First-principles data

According to PBE0@PBE, W2S3Te (space group No. 156) (+0.5% [1-100] uniaxial strain) has a computed bandgap energy of 1.66 eV.
At the r2SCAN+rVV10 level, ilmenite-type magnesium metagermanate shows an atomic volume of 9.6 A^3/atom. Experimentally, MgGeO3 (R-3) has a volume of 9.67 Å³/atom (diffraction).
At the DFT-PBE level, rutile iron difluoride (space group No. 136) shows a largest atomic spin magnetic moment of 3.589 μB. Measurements on it find an ordered moment of 4.05 μB (rutile, powder, for Fe, neutron diffraction).
At the PBE+D3 level, Mg2CdCaSe4 (space group No. 8) (+2% isotropic strain within the (001) plane) shows a m_e* of 0.19 m_e.
According to PET-MAD-S 1.6 (machine-learned potential), TaW6 (space group No. 139) (+1.5% (001) biaxial strain, out-of-plane dimension fixed) has an energy relative to the unstrained structure of 11.40 meV atom⁻¹ and a mean in-plane stress σ_∥ (positive = tensile) of 7.302 GPa.
At the DFT-PBE level, SrAg2 (space group Imma) shows a lattice constant a of 4.849 angstrom, a unit cell dimension b of 7.771 angstrom, a length of lattice vector c of 8.390 angstrom, a density of 6.374 g/cm^3, an average nearest-neighbor distance of 3.003 angstrom and a shortest Sr–X distance (X in the first shell) of 3.349 angstrom. Measurements on it find a = 4.817, b = 7.71, c = 8.263 Å (diffraction, on the paper's own axes).
At the DFT (r2SCAN) level, MgZn4O5 (space group No. 44) shows a m_e* of 0.23 m_e.
According to DFT-PBE, AlYO3 (space group No. 156) (remark: without LO-TO splitting) has a highest Γ-point phonon frequency of 748 cm-1.
At the HSE06@PBE level, PbZnSSe (space group No. 156) shows a computed bandgap energy of 1.40 eV.
At the PET-MAD-S 1.6 (machine-learned potential) level, CsSnClI2 (space group No. 47) (-0.5% [010] uniaxial strain) shows an atomic volume of 42.2 A^3/atom.
According to WC, FeCoPt (space group Imm2) has a magnetization M of 1.59 Bohr magnetons per atom.
According to WC, rock-salt indium mononitride (remark: doubtful) has a density of states within about 0.2 eV of the Fermi energy of 0.022 states/eV per atom.
At the PET-OMat-S (machine-learned potential) level, In5Al2N7 (space group No. 5) shows a min. optical phonon freq. at Γ (imag. as negative) of 109.1 cm-1.
At the revPBE+D3 level, InBPAs (space group No. 160) shows an atomic volume of 19.2 A^3/atom.
At the DFT (LDA) level, Y2AlSi2 (space group No. 71) ([010] axis strained by +4.5%, remaining dimensions unchanged) shows a density of states within about 0.2 eV of the Fermi energy of 0.495 states/eV per atom.
According to DFT-PBEsol, B-ditantalum pentoxide (space group No. 15) (+2.4% (001) biaxial strain, out-of-plane dimension fixed) has a computed minimum vertical band gap of 3.016 eV. In the lab, unstrained Ta2O5 (Amm2) shows a band gap of 4.0 eV (powder, diffuse reflectance).